DFT results

With r2SCAN+rVV10 with independent particles and HSE06's gap, we obtain for chalcopyrite zinc tin diarsenide (on the r2SCAN+rVV10 structure) (remark: at long wavelengths) an index of refraction (n) of 3.52 and a birefringence of 0.0283. With DFT-PBE, we obtain for scheelite-type calcium molybdenum oxide (remark: of the electrons alone, at long wavelengths) an index of refraction (n) of 1.97 and a birefringence of 0.00286. Measurements on CaMoO4 (I41/a) find a refractive index of 2 (powellite) and a size of the birefringence of 0.011 (powellite, at 589 nm). Calculations on calcium metatantalate (CaTa<sub>2</sub>O<sub>6</sub>) (Pnma) with PBE+D3 (remark: of the electrons alone, at long wavelengths) yield an index of refraction (n) of 2.22 and a birefringence of 0.208. Calculations on monazite lanthanum(III) phosphate with revPBE+D3 (remark: of the electrons alone, at long wavelengths) yield an index of refraction (n) of 1.89 and a birefringence of 0.0636. As measured, it has a refractive index of 1.785 (monazite, at 589 nm, least principal value). Calculations on trigonal lithium metaniobate with RPBE (remark: of the electrons alone, at long wavelengths) yield an index of refraction (n) of 2.24 and a birefringence of 0.0949. Experimentally, it has a refractive index of 2.2 (at 1550 nm) and a size of the birefringence of 0.09 (single crystal, at 589 nm). Calculations on inverse spinel magnesium ferrite (Imma) (on the r2SCAN structure) with DFT-HSE06 (remark: on the structure from r²SCAN, of the electrons alone, at long wavelengths) yield an index of refraction (n) of 2.17 and a birefringence of 0.0732. In the lab, MgFe2O4 (spinel, Fd-3m) shows a refractive index of 2.35 (at 589 nm). With HSE06+D3, we obtain for rock salt silver monobromide (Fm-3m) (remark: of the electrons alone, at long wavelengths) an index of refraction (n) of 2.24 and a birefringence of 0.000. In experiments on it, the refractive index is 2.253 (at 589.3 nm). With HSEsol, we obtain for strontium yttrium tantalate (Sr<sub>2</sub>YTaO<sub>6</sub>) (P2<sub>1</sub>/c) (remark: of the electrons alone, at long wavelengths) an index of refraction (n) of 1.97 and a birefringence of 0.00955.